Computed values

Calculations on NbO₈Ta₂V (space group Cmmm) with revPBE yield a magnetization M of 0.27 μB per atom. With PET-OMat-S (machine-learned potential), we obtain for Sb4N5 (space group I4/m) an average volume per atom of 15.3 Å3/atom. With LDA+U, we obtain for AlAuO₆Ti₂ (space group Pmm2) (at 5 GPa) (remark: doubtful) a me* of 1.46 m_e. Experimentally, Rh (Fm-3m) has a volume of 13.75 Å³/atom (diffraction). Calculations on Rh with LDA yield an average volume per atom of 13.3 Å3/atom.